Simulation summary

[r2SCAN+rVV10] AlP3O6F6 in R-3c, rhombohedral: density ρ = 2.18 g/cm^3, signed distance to the hull of all other phases (positive above) = -21 meV per atom, energy of cohesion = 5.12 eV per atom
[r²SCAN] MnFe5(10-12) slab in P6_3mc, hexagonal: surface energy σ = 2.06 J/m^2
[r2SCAN+rVV10] GeSb2O7 in C222_1, orthorhombic: density ρ = 6.66 g/cm^3, signed distance to the hull of all other phases (positive above) = 62 meV per atom, energy of cohesion = 4.51 eV per atom
[r2SCAN+rVV10] orpiment (diarsenic trisulfide), spin-paired calculation: atomic volume = 23.6 Å^3/atom; vs measured: As2S3 (P21/c): volume 23.38 Å³/atom (diffraction)